r²SCAN run on Fr2AsCl5 [I4mm], +1.5% biaxial strain in the (001) plane, other dimensions held (remark: doubtful: two programs disagree under PBEsol) finished: birefringence (ne − no) = -0.121
GGA-PBEsol run on Cu4Cd2SiGeS8 [Pm] finished: V/N = 19.0 Å3/atom
HSE run on GaIn4P3Sb2 [Imm2] finished: calculated minimum direct energy gap = 0.421 eV, hole effective mass mh* harmonically averaged over directions = 0.101 m_0
HISS run on CdPbS3Sn [P3m1], biaxial ε∥ = -1.5%, (0001) plane finished: calculated minimum direct energy gap = 1.150 eV, energy relative to the unstrained structure = 3.625 meV per atom, direction-averaged in-plane stress σip (positive for tension) = -1.665 GPa
r²SCAN+D3(BJ) run on AsF3 [Pna2_1], pressure: 1.5 GPa finished: lattice parameter a = 6.587 Å, lattice parameter b = 4.922 Å, lattice constant c = 7.020 Å, crystallographic density Dx = 3.850 g cm⁻³, mean nearest-neighbour distance = 1.750 Å, minimum first-shell distance around As = 1.747 Å
HSE run on GeSe4Sr2 [P2_1/m] finished: calculated minimum direct energy gap = 2.365 eV; vs experiment: GeSe4Sr2 (Ama2): band gap 2.0 eV (optical)
DD-r²SCANH run on InN2Sc [Pmmn], under uniaxial strain of -3% in the [001] direction finished: calculated minimum direct energy gap = 3.472 eV
HSE run on LaO4Y [Cm] finished: calculated bandgap = 5.52 eV
PET-OMat-S (machine-learned potential) run on Hf4N [Pm-3m], -1.5% uniaxial strain along [001] finished: energy relative to the unstrained structure = 2.065 meV per atom, uniaxial stress σ (positive in tension) = -2.464 GPa
HSE run on TiZrBi [I4/mmm] finished: enthalpy of formation = -0.22 eV atom⁻¹
HSE run on GeMn2 [P6_3/mmc] finished: calculated bandgap = 0.00 eV
PET-OMAD-S (machine-learned potential) run on GaN2Sc [Cm], under uniaxial strain of -2% in the [010] direction finished: energy relative to the unstrained structure = 2.955 meV per atom, uniaxial stress σ (positive in tension) = -3.883 GPa
PET-OMat-S (machine-learned potential) run on LuMgTi4Co6 [I4/mmm] finished: enthalpy of formation = -0.35 eV atom⁻¹
r²SCAN run on Hf2NbRh6Zn3 [Immm] finished: lowest Γ-point phonon frequency excluding acoustic modes (imaginary reported as negative) = 81.14 cm^-1
TM run on Ge6PbSi2Sn7 [Pm] (remark: doubtful: it includes the strain energy of another functional's geometry) finished: enthalpy of formation = 0.13 eV atom⁻¹
PET-OMat-S (machine-learned potential) run on kotulskite (PdTe) [P6_3/mmc], under uniaxial strain of -2.25% in the [0001] direction (remark: without LO-TO splitting) finished: highest phonon wavenumber at q = 0 (without LO–TO splitting) = 194 cm^-1
LDA (VWN) run on FeGaGe [F-43m] finished: near-Fermi-level density of states (DOS, window half-width ≈ 0.2 eV) = 0.844 states/eV per atom, ⟨vF⟩ = 4.249 10⁵ m/s
HSE run on 4H-Ag [P63/mmc], -2.4% uniaxial strain along [11-20] (remark: doubtful) finished: energy relative to the unstrained structure = 2.200 meV per atom
TASK run on O6PbSrW [P312] (remark: doubtful) finished: hole effective mass mh* harmonically averaged over directions = 5.638 m_0
r²SCAN run on CsRbLiInH6 [P3m1], -0.8% biaxial strain in the (0001) plane finished: εzz (z normal to the (0001) plane) = 0.035 %
LDA run on GaBP2 [P-4m2] finished: V/N = 15.4 Å3/atom
vdW-DF-C09 run on GeSSc2 [R-3m] finished: near-Fermi-level density of states (DOS, window half-width ≈ 0.2 eV) = 0.282 states/eV per atom, ⟨vF⟩ = 4.556 10⁵ m/s
WC run on Au4Sc [I4/m] (remark: doubtful: it includes the strain energy of another functional's geometry) finished: enthalpy of formation = -0.60 eV atom⁻¹; vs experiment: formation enthalpy -0.5939 eV/atom (high-temperature direct synthesis calorimetry)
DD-RSH-CAM run on BN [F-43m], under uniaxial strain of +2.4% in the [111] direction finished: calculated bandgap = 6.61 eV; vs experiment: unstrained BN (cubic, F-43m): band gap 6.0 eV